{"formula": "InGaPAs", "sg": "Pmm2, no. 25", "xc": "SCAN", "theoretical energy gap [eV]": 0.37}
{"formula": "Mg3Pb5S7Se", "sg": "R3m, no. 160", "case": "ε_biax = -0.8% in the (0001) plane", "xc": "optB88-vdW", "remark": "doubtful: the gap is so narrow that the bands may be crossed or inverted", "theoretical energy gap [eV]": 0.04}
{"formula": "Sc2InN3", "sg": "P-3m1", "case": "+3% biaxial strain in the (0001) plane, other dimensions held", "xc": "HSEsol", "theoretical energy gap [eV]": 2.17}
{"formula": "K2MgPbO4", "sg": "F-43m, no. 216", "xc": "PBEsol", "theoretical energy gap [eV]": 1.11}
{"formula": "hexagonal LaBr3", "case": "(0001)-plane biaxial strain: +2.4%, cell clamped out of plane", "lab value": "unstrained LaBr3 (P63/m): band gap 5.9 eV", "xc": "HSE06", "theoretical energy gap [eV]": 4.57}
{"formula": "Eu3FeO", "sg": "Pm-3m, no. 221", "case": "using the Eu3GaO cell parameters", "xc": "PBE", "theoretical energy gap [eV]": 0.00}
{"formula": "GeS", "sg": "R3m, no. 160", "case": "ε_biax = -1.5% in the (0001) plane", "lab value": "unstrained GeS (orthorhombic, Pnma): band gap 1.8 eV", "xc": "r²SCAN", "remark": "doubtful: it relaxed to a cell whose proportions differ from the given one's by over 8%", "theoretical energy gap [eV]": 0.23}
{"formula": "ReMoO6", "sg": "P4mm, no. 99", "xc": "PBE+U", "theoretical energy gap [eV]": 0.00}